* GaMnPd2 in Fm-3m, no. 225, pressure: 20 GPa: DFT-r2SCAN volume per atom 13.2 Å³ per atom
* SrTa4O11 in P6322, at 12 GPa: DFT-r2SCAN volume per atom 12.4 Å³ per atom; vs experiment: SrTa4O11 (P6322) at ambient pressure: volume = 13.05 Å³/atom (295 K, diffraction)
* LiIrS2 in P-3m1: DFT-PBEsol hole eff. mass (directional harmonic avg.) 0.723 m0, isotropic shear modulus μ (Hill approximation) 45.59 GPa, Young's modulus (Voigt–Reuss–Hill average) 115.0 GPa, c11 206.7 GPa, c12 68.82 GPa
* TaCsF6 in R-3m, no. 166, with the lattice vectors of RbTaF6: DFT-PBEsol strong-absorption onset (α = 10 μm⁻¹) 6.634 eV, optical reflectance for 589 nm light 4.910 %, refractive index at 589 nm 1.569, Im(ñ) at 589 nm 0.000, refractive index at 193 nm 2.094, Im(ñ) at 193 nm 0.012
* GaW in I4_1/amd, no. 141: DFT-r2SCAN density of electronic states g(E) within roughly 0.4 eV on either side of the Fermi level 0.545 states/eV per atom
* W5V2 in C2/m, no. 12: MACE-MPA-0 (machine-learned potential) lowest optical-branch frequency at the BZ center (negative for an imaginary mode) 113.7 cm-1
* Au3YbB2 in P6/mmm, no. 191: MACE-MPA-0 (machine-learned potential) (remark: doubtful: it relaxed to a cell whose proportions differ from the given one's by over 8%) lowest optical-branch frequency at the BZ center (negative for an imaginary mode) -60.56 cm-1
* Cu6IrNi in P4/mmm, no. 123, +2% (001) biaxial strain: DFT-r2SCAN a-axis lattice constant 5.263 Å, c lattice constant 3.404 Å, calculated density 11.14 g/cm3, average nearest-neighbour interatomic distance 2.499 Å, minimum first-shell coordination distance d_min of Ni 2.476 Å, longest Ni–X distance (X = first-shell neighbor) 2.631 Å
* Zn2Fe2LaC in P4/mmm, no. 123: DFT-PBEsol (remark: doubtful: the cell is unstable against strain in DFT) isotropic shear modulus μ (Hill approximation) 90.44 GPa, Young's modulus (Voigt–Reuss–Hill average) 225.7 GPa, c11 323.0 GPa, c12 98.05 GPa, c13 85.38 GPa, c33 198.8 GPa
* ordered Hf0.25Zr0.75Se3 in Cm, no. 8, +3% [010] uniaxial strain, lateral dimensions fixed: HSE06+D3 theoretical band gap 1.39 eV
* CuNi5P in P4/mmm, no. 123, with the lattice vectors of Pt5CuP: DFT-r2SCAN average nearest-neighbour interatomic distance 2.483 Å, average distance from the Ni site to its first coordination shell 2.638 Å
* Pb2Al2KCs in P4mm, no. 99: PET-MAD-S 1.6 (machine-learned potential) bulk modulus K 9 GPa